Computed values

Q: What does DFT-r2SCAN give for Al$_{2}$Mo in Fm$\bar{3}$m (remark: doubtful)?
A: The maximum local spin moment is 1.745 μB.

Task: estimate the DFT-PBEsol result for Rh$_{3}$O$_{4}$ in Fd$\bar{3}$m.
Answer: maximum local spin moment 1.187 μB

Task: estimate the DFT-r2SCAN result for FeTa$_{4}$Te$_{4}$Se$_{4}$ in F$\bar{4}$3m (remark: not the ground state).
Answer: maximum local spin moment 3.267 μB

As measured, unstrained Bi2MnCa (P4/nmm) has an ordered moment of 3.68 μB (single crystal, for Mn, 50 K, single-crystal neutron diffraction).
Q: What does DFT-PBE give for Bi$_{2}$MnCa in I$\bar{4}$m2 (+1.5% strain applied along the [100] axis)?
A: The maximum local spin moment is 3.984 μB.

Task: estimate the DFT-r2SCAN result for FeMnNa$_{14}$O$_{9}$ in P3.
Answer: maximum local spin moment 4.390 μB

Q: What does DFT-r2SCAN give for AlInMnO$_{4}$ in Imma?
A: The maximum local spin moment is 4.490 μB.

Experiment gives CrCuO2 (R-3m) an ordered moment of 2.8 μB (for Cr, give or take 0.2, the largest moment of an elliptical helix, at 5 K, by neutron diffraction, on a single crystal).
Q: What does LAK give for CrCuO$_{2}$ in C2/m?
A: The maximum local spin moment is 2.823 μB.

Task: estimate the DFT-PBEsol result for Pr2Ta2O9 in C2/m.
Answer: maximum local spin moment 1.145 μB

Task: estimate the DFT-r2SCAN result for TiFe$_{2}$CdO$_{6}$ in R3.
Answer: maximum local spin moment 4.040 μB

Q: What does rev-vdW-DF2 give for Cr2OSeBr2 in Pmm2 (on the lattice of Cr2OSBr2)?
A: The maximum local spin moment is 3.031 μB.

Task: estimate the DFT-HSE06 result for FeCuCa$_{2}$O$_{4}$ in P4/mmm (+3.6% equibiaxial strain in (001)).
Answer: maximum local spin moment 3.591 μB

Q: What does DFT-r2SCAN give for WVO$_{5}$ in I4mm (remark: doubtful)?
A: The maximum local spin moment is 0.846 μB.

Task: estimate the WC result for InGdN$_{2}$ in R$\bar{3}$m (+3% (0001) biaxial strain, out-of-plane dimension fixed).
Answer: maximum local spin moment 6.902 μB

Task: estimate the PBE+U result for Ni$_{2}$Mn$_{2}$Li$_{3}$O$_{8}$ in P$\bar{1}$.
Answer: maximum local spin moment 3.150 μB

Task: estimate the DFT-r2SCAN result for Mo3ReS8 in P-6m2 (+3% biaxial strain in the (0001) plane).
Answer: maximum local spin moment 0.509 μB

Task: estimate the DFT-PBE result for Ga$_{2}$Co$_{3}$MnV$_{2}$ in Pn$\bar{3}$m.
Answer: maximum local spin moment 0.730 μB

Q: What does DFT-r2SCAN give for Sr3Ti4Mn2O15 in C2/m?
A: The maximum local spin moment is 2.870 μB.

Q: What does optB88-vdW give for Li4MnCo3O8 in R-3m?
A: The maximum local spin moment is 2.115 μB.

Q: What does DFT-r2SCAN give for TmCd in Pm-3m?
A: The maximum local spin moment is 1.460 μB.

Experiment gives unstrained LaCrO3 (Pnma) an ordered moment of 2.49 μB (powder, for Cr, neutron diffraction).
Task: estimate the DFT-PBEsol result for LaCrO3 in Pm-3m (on the lattice of LaVO3).
Answer: maximum local spin moment 2.179 μB

Task: estimate the DFT-PBE result for CuMn2BiTe4 in Cm (+1.5% biaxial strain in the (010) plane).
Answer: maximum local spin moment 4.156 μB, energy difference ΔE with respect to the unstrained lattice 2.342 meV per atom and mean in-plane stress (negative in compression) 0.764 GPa

Task: estimate the AM05 result for Cr$_{2}$TlKF$_{6}$ in Fm$\bar{3}$m.
Answer: maximum local spin moment 3.690 μB

As measured, unstrained MoVO5 (P4/n) has an ordered moment of 0.41 μB (for V, 2 K, neutron powder diffraction).
Q: What does DFT-HSE06 give for MoVO$_{5}$ in P4/n (-2.4% equibiaxial strain in (001))?
A: The maximum local spin moment is 1.002 μB.

Task: estimate the DFT-r2SCAN result for Zn3CrAlO6 in R3m.
Answer: maximum local spin moment 2.970 μB

Task: estimate the PBE+U result for Cr$_{2}$Ba$_{3}$Si$_{4}$O$_{14}$ in C2.
Answer: maximum local spin moment 2.950 μB

Q: What does DFT-r2SCAN give for FeBi$_{3}$O$_{6}$ in P31c?
A: The maximum local spin moment is 3.910 μB.

Measurements on unstrained NiK2F4 (NiK2F4 type, I4/mmm) find an ordered moment of 2 μB (for Ni).
Q: What does PBE+U give for layered perovskite NiK$_{2}$F$_{4}$ (+4.5% shear deformation between [100] and [001])?
A: The maximum local spin moment is 1.792 μB.

Q: What does DFT (LDA) give for MnCdS$_{2}$ in Cm (-0.8% strain applied along the [010] axis)?
A: The maximum local spin moment is 4.465 μB.

Task: estimate the rev-vdW-DF2 result for Cr$_{2}$OSeCl$_{2}$ in Pmm2.
Answer: maximum local spin moment 3.050 μB

Task: estimate the DFT-PBEsol result for MnCdGeO$_{4}$ in Imma (+2.4% equibiaxial strain in (001)).
Answer: maximum local spin moment 3.858 μB, energy difference ΔE with respect to the unstrained lattice 6.348 meV per atom and mean in-plane stress (negative in compression) 3.652 GPa

Q: What does DFT-PBE give for a sheet of VAsBr (+1% biaxial strain in its plane) (remark: doubtful: the smearing may have much effect on the result)?
A: The maximum local spin moment is 0.630 μB.

Q: What does DFT-PBE give for Fe$_{11}$ReY in Imm2?
A: The maximum local spin moment is 2.490 μB.